Computed values

We ran r²SCAN on a neutral Cs vacancy (V$_{Cs}$) in tetragonal CsMnAs (P4/nmm, tetragonal) (24-atom cell) (remark: doubtful: this method may have relaxed the cell to another structure than the given one) and found that its density of states within about 0.4 eV of the Fermi level is 0.485 states/eV per atom.
When neutral antisite Hf on the In sublattice (Hf$_{In}$) in tetragonal HfPd$_{2}$In (P4/mmm, tetragonal) (32-atom cell, from the pure elements) is calculated with HSE06 (remark: doubtful: it includes the strain energy of another functional's geometry), the formation energy is 0.27 eV.
We ran HSE06 on a substitutional Re impurity at the Mn site (Re$_{Mn}$) in tetragonal MnZnGa$_{2}$ (P4/mmm, tetragonal) (1 in 8) and found that its substitution energy is 1.21 eV.
We ran HISS on a (100)-oriented surface of orthorhombic In$_{4}$GeS$_{3}$ (Pmmn, orthorhombic) (13.9 Å film) and found that its theoretical band gap is 0.00 eV.
When a sheet of Hg4TeSO8 (P2) (2 layers) is calculated with r²SCAN+D3(BJ) (remark: doubtful), the electron affinity is 6.25 eV.
When Zr substituting for Sc in Sc2C (P-3m1) (1 in 18) is calculated with PBEsol, the density of states within about 0.4 eV of the Fermi level is 0.835 states/eV per atom.
When B substituting for C (site 3 of 4) in TaSi3C4 (P3m1) (1 in 16) is calculated with r²SCAN, the lattice constant a is 3.178 Å, the lattice constant c is 10.52 Å, the mean distance from the doped site to its 4 nearest neighbours is 1.949 Å and the change in volume per atom is 1.265 %.
When rhombohedral Ag$_{3}$NO$_{3}$Se (R3c, rhombohedral) is calculated with M06, the theoretical widest gap near the Fermi level is 2.704 eV and the theoretical gap between filled and empty levels is 2.704 eV.
We ran PBEsol on Sr2Ir (Fm-3m) and found that its volume is 30.2 Å³/atom.
When a (10-10)-oriented surface of hexagonal Ti$_{6}$InSb$_{2}$ (P-62m, hexagonal) (18.8 Å film) is calculated with r²SCAN-L, the work function is 3.89 eV.
We ran HLE17 on MoIr2 (I41/amd) and found that its theoretical band gap is 0.00 eV.
When a substitutional Br impurity at the O site (Br$_{O}$) (site 3 of 4) in tetragonal LaBCO (P4mm, tetragonal) (1 in 28) is calculated with r²SCAN+D4, the density of states within about 0.4 eV of the Fermi level is 0.337 states/eV per atom.
We ran ωB97X on orthorhombic CuGeO3 (Pmma) (remark: not the ground state) and found that its theoretical widest gap near the Fermi level is 8.410 eV, its theoretical gap between filled and empty levels is 8.410 eV and its largest spin moment on one atom is 0.753 μB. In experiments on CuGeO3 (Pmma), the optical gap is 3.5 eV (roughly, at an unstated temperature, from the absorption edge).
When a (110)-oriented surface of monoclinic La$_{2}$Fe$_{2}$P$_{2}$N (C2/m, monoclinic) (6.9 Å film) is calculated with PBEsol, the theoretical band gap is 0.00 eV.
When a (110)-oriented surface of monoclinic Ti$_{2}$Cr$_{2}$C$_{3}$ (C2/m, monoclinic) (11.3 Å film) is calculated with LDA, the theoretical band gap is 0.00 eV.
When Zn substituting for Cu in MgPd9Cu2 (P4/mmm) (1 in 8) is calculated with r²SCAN+SOC (remark: doubtful: it includes the strain energy of another functional's geometry), the substitution energy is -1.04 eV.
We ran r²SCAN on a substitutional O impurity at the N site (O$_{N}$) (next to 3 Nb and 3 Ta) in hexagonal TaNb$_{2}$CN$_{2}$ (P-6m2, hexagonal) (1 in 16) and found that its density of states within about 0.4 eV of the Fermi level is 0.289 states/eV per atom.
We ran r²SCAN+D3(BJ) on a free-standing 2D crystal of orthorhombic TaWS$_{4}$ (Pmmn, orthorhombic) (2 layers) and found that its mean distance to the nearest neighbour is 2.420 Å, its height between the outermost atoms is 9.248 Å and its mean spacing of the layers is 6.125 Å.
We ran vdW-DF on a substitutional Tl impurity at the Sn site (Tl$_{Sn}$) in cubic LiScPdSn (F-43m, cubic) (1 in 8) and found that its theoretical widest gap near the Fermi level is 0.358 eV and its theoretical gap between filled and empty levels is 0.000 eV.
When the (001) surface of Pd7Cu4In (P-1) (13.2 Å film) is calculated with HSE06, the work function is 4.77 eV.
When a substitutional Al impurity at the Ga site (Al$_{Ga}$) in rhombohedral Ti$_{2}$GaC (R3m, rhombohedral) (14.3% Al) is calculated with r²SCAN, the density of states within about 0.4 eV of the Fermi level is 0.378 states/eV per atom.
We ran HSE06 on a (10-10)-oriented surface of trigonal Cs$_{2}$KI$_{3}$ (P-3m1, trigonal) (13.6 Å film) and found that its electron affinity is 2.01 eV.
We ran HSE06 on S substituting for N in Al4NPAs2 (Pmm2) (1 in 4) and found that its density of states within about 0.4 eV of the Fermi level is 0.081 states/eV per atom.
We ran PBEsol on neutral interstitial C (C$_{i}$) in MAX-phase Ti$_{2}$CGe (32-atom cell, from the pure elements) (remark: doubtful) and found that its formation energy is 2.76 eV.
We ran AM05 on a substitutional Br impurity at the Se site (Br$_{Se}$) in rhombohedral Zn$_{7}$S$_{4}$Se$_{3}$ (R3, rhombohedral) (1 in 6) (remark: doubtful: it includes the strain energy of another functional's geometry) and found that its substitution energy is 1.76 eV.
When orthorhombic ZnCd$_{2}$Te$_{3}$ (Cmc2$_{1}$, orthorhombic) is calculated with r²SCAN, the hole mass (harmonic mean over directions) is 0.256 m_e.
When a (10-10)-oriented surface of rhombohedral Ru$_{5}$Rh (R32, rhombohedral) (4.0 Å film) is calculated with r²SCAN, the surface energy is 3.24 J/m2.
We ran r²SCAN on the (001) surface of La2Pd2Au3 (C2/m) (20.1 Å film) and found that its surface energy is 1.14 J/m2.
When a (001)-oriented surface of monoclinic Pt$_{5}$PdCu$_{6}$ (P2/m, monoclinic) (19.5 Å film) is calculated with r²SCAN, the surface energy is 1.59 J/m2.
When a (001)-oriented surface of tetragonal dizirconium silicide (I4/mmm, tetragonal) (7.6 Å film) is calculated with rVV10, the work function is 3.55 eV.
When a neutral Cu vacancy (V$_{Cu}$) in cubic CrPt$_{6}$Cu (Fm-3m, cubic) (32-atom cell) is calculated with LDA (remark: doubtful), the net spin moment of the cell is 8.866 μB.
We ran r²SCAN+D4 on a (11-20)-oriented surface of hexagonal Rb$_{2}$NaAs (P6$_{3}$/mmc, hexagonal) (10.8 Å film) and found that its theoretical band gap is 0.35 eV.